DFT results

Au$_2$SbAsO$_8$ (C2) / PBE / volume per atom: 17.8 Å3/atom
sphalerite-type CdTe / PBEsol / volume per atom: 34.2 Å3/atom; vs lab value: volume = 34.01 Å³/atom (diffraction)
InAl$_3$P$_2$As$_2$ (Pm) / GFN1-xTB (tight binding) / volume per atom: 22.6 Å3/atom
Pd$_3$P$_2$S$_8$ (P-3m1) / PBE+D3(BJ) / volume per atom: 22.3 Å3/atom; vs lab value: volume = 22.54 Å³/atom (diffraction)
stage-1 LiC$_6$ / SevenNet-0 (machine-learned potential) / volume per atom: 8.5 Å3/atom
Be3La2P4 (P-6m2) / PBE / volume per atom: 22.3 Å3/atom
PbSb2O6-type CaSb$_2$O$_6$ / r2SCAN / volume per atom: 13.4 Å3/atom; vs lab value: volume = 13.27 Å³/atom (294 K, diffraction)
CdZnO2 (P3m1) / MACE-MPA-0+D3(BJ) (machine-learned potential) / volume per atom: 14.2 Å3/atom
ScInTe$_3$ (Cm) / PBE+D3(BJ) / volume per atom: 29.8 Å3/atom
In$_4$N$_3$BrCl$_2$ (Cm) / MACE-MPA-0 (machine-learned potential) (remark: doubtful: it relaxed to a cell whose proportions differ from the given one's by over 8%) / volume per atom: 23.5 Å3/atom
AlScLu$_2$O$_6$ (R3) / PBEsol / volume per atom: 11.7 Å3/atom
GeSiO$_4$ (P2$_1$) / SevenNet-l3i5 (machine-learned potential) / volume per atom: 15.5 Å3/atom
Ru2GeSi (P21) / PET-OMAD-S (machine-learned potential) / volume per atom: 13.5 Å3/atom
GaIn$_2$AlN$_4$ (Cm) / PBE / volume per atom: 13.5 Å3/atom
Pb$_3$Si$_3$N$_8$ (P-6) / SevenNet-l3i5 (machine-learned potential) / volume per atom: 14.3 Å3/atom
CdZn3S4 (Amm2) / PBEsol / volume per atom: 21.6 Å3/atom
InAlN$_2$ (P-4m2) / PET-OMat-S+D3(BJ) (machine-learned potential) / volume per atom: 12.8 Å3/atom
face-centered cubic Co / PBE / volume per atom: 10.9 Å3/atom; vs lab value: volume = 11.17 Å³/atom (diffraction)
InGa3N4 (Pm-3m) / PBEsol / volume per atom: 10.4 Å3/atom
SnGeBi4Te8 (P-1) / rVV10 / volume per atom: 34.8 Å3/atom
ZnMg$_2$S$_3$ (P-3m1) / PET-MAD-S 1.6 (machine-learned potential) / volume per atom: 17.2 Å3/atom
baddeleyite TiO$_2$ / PBEsol / volume per atom: 9.6 Å3/atom; vs lab value: volume = 8.68 Å³/atom (diffraction)
Zn$_2$Mg$_2$S$_3$Te (Amm2) / MACE-MPA-0 (machine-learned potential) / volume per atom: 24.1 Å3/atom
AlSc$_2$ (P6$_3$/mmc) / PET-MAD-S 1.6 (machine-learned potential) / volume per atom: 21.3 Å3/atom
Fe$_4$GeSi$_3$ (R3) / PET-OMat-S (machine-learned potential) / volume per atom: 11.4 Å3/atom
2H-CuScO2 (P63/mmc) / CHGNet 0.3.0 (machine-learned potential) / volume per atom: 13.0 Å3/atom; vs lab value: volume = 12.77 Å³/atom (50 K, diffraction)
IrCu (R-3m) / PBEsol / volume per atom: 13.0 Å3/atom
FeO (P4$_2$/mmc) / SevenNet-l3i5 (machine-learned potential) (remark: not the ground state) / volume per atom: 12.7 Å3/atom; vs lab value: FeO (R-3m): volume = 10.04 Å³/atom (12 K, diffraction)
Ag$_2$Co$_5$ (C2/m) / MACE-MPA-0 (machine-learned potential) / volume per atom: 13.2 Å3/atom
Zr3WO8 (P1) / PBEsol / volume per atom: 11.3 Å3/atom
Cd$_3$SSe$_2$ (Cmc2$_1$) / r2SCAN / volume per atom: 27.7 Å3/atom
Na$_2$Cs (P6$_3$/mmc) / LDA / volume per atom: 48.7 Å3/atom